Computed values

PbFCl-type YSF was studied in hybrid DFT (HSE06), where its mean atomic volume equals 16.1 Å^3/atom. As measured, YSF (P63/mmc) has a volume of 19.88 Å³/atom (diffraction).
Within hybrid DFT (HSE06), Mn4FeRu3Ni4Al4 [P-43m] (remark: doubtful) is found to have a mean atomic volume of 13.2 Å^3/atom.
Rh2Li3 [R-3m] (at 4 GPa) was studied in PET-OMAD-S (machine-learned potential), where its mean atomic volume equals 13.8 Å^3/atom.
Within DFT (r2SCAN), Ti3Pd4Si4 [Immm, orthorhombic] is found to have a mean atomic volume of 15.0 Å^3/atom.
Within r²SCAN+D4, Ag2S3 [R-3m, rhombohedral] (at 2.5 GPa) is found to have a mean atomic volume of 17.2 Å^3/atom.
B7NAs6 [I-4m2] was studied in GFN1-xTB (tight binding), where its mean atomic volume equals 12.0 Å^3/atom.
Within r²SCAN+rVV10, CaOsPtSi2 [I-4m2, tetragonal] is found to have a mean atomic volume of 16.8 Å^3/atom.
Within MACE-MPA-0 (machine-learned potential), Ag2ZnSnS2Te2 [Aem2, orthorhombic] is found to have a mean atomic volume of 28.2 Å^3/atom.
RuCo2Ni2 [C2/m] was studied in DFT-PBEsol, where its mean atomic volume equals 11.0 Å^3/atom.
Within MACE-MPA-0 (machine-learned potential), Pb3CdSe4 [P4/mmm] (-1% biaxial strain in the (100) plane) is found to have a mean atomic volume of 28.3 Å^3/atom.
ZrSnSe2S2 [P-4] was studied in DFT (r2SCAN), where its mean atomic volume equals 31.4 Å^3/atom.
MgZr2N [C2/m] was studied in MS0 (remark: doubtful), where its mean atomic volume equals 18.0 Å^3/atom.
Fe3Ge [Fm-3m, cubic] was studied in DFT-PBEsol, where its mean atomic volume equals 11.2 Å^3/atom. When Fe3Ge (P63/mmc) is measured, the volume is 12.21 Å³/atom (diffraction).
Within PET-OMat-S (machine-learned potential), Hf2CoMg [F-43m, cubic] is found to have a mean atomic volume of 18.0 Å^3/atom.
Within DFT-PBEsol, Al5Ga3N6Sb2 [Cm] is found to have a mean atomic volume of 14.2 Å^3/atom.
Within AM05, AuAlSe2 [I-42d] is found to have a mean atomic volume of 24.4 Å^3/atom.
Pb3Ge5Se2Te6 [Cm] was studied in DFT (r2SCAN), where its mean atomic volume equals 29.8 Å^3/atom.
WHfO4 [P213, cubic] was studied in DFT (r2SCAN), where its mean atomic volume equals 10.2 Å^3/atom.
Within DFT-PBEsol, La4GeP2Se [P2/m] is found to have a mean atomic volume of 27.5 Å^3/atom.
Pt5NiPdSi2 [I-4m2, tetragonal] (+0.5% biaxial strain in the (001) plane) was studied in DFT-PBEsol, where its mean atomic volume equals 15.6 Å^3/atom.
NiAs-type AlAs [P63/mmc] (+1% uniaxial strain along [0001]) was studied in hybrid DFT (HSE06), where its mean atomic volume equals 18.1 Å^3/atom. As measured, unstrained AlAs (F-43m) has a volume of 22.67 Å³/atom (diffraction).
Within PET-OMat-S (machine-learned potential), Ta3VMoC5 [Cm, monoclinic] is found to have a mean atomic volume of 10.7 Å^3/atom.
Within DFT-PBEsol, SrEuHg4Sn4 [P4mm, tetragonal] is found to have a mean atomic volume of 27.6 Å^3/atom.
Within MACE-MPA-0 (machine-learned potential), Nb2Mo3 [C2/m, monoclinic] is found to have a mean atomic volume of 16.6 Å^3/atom.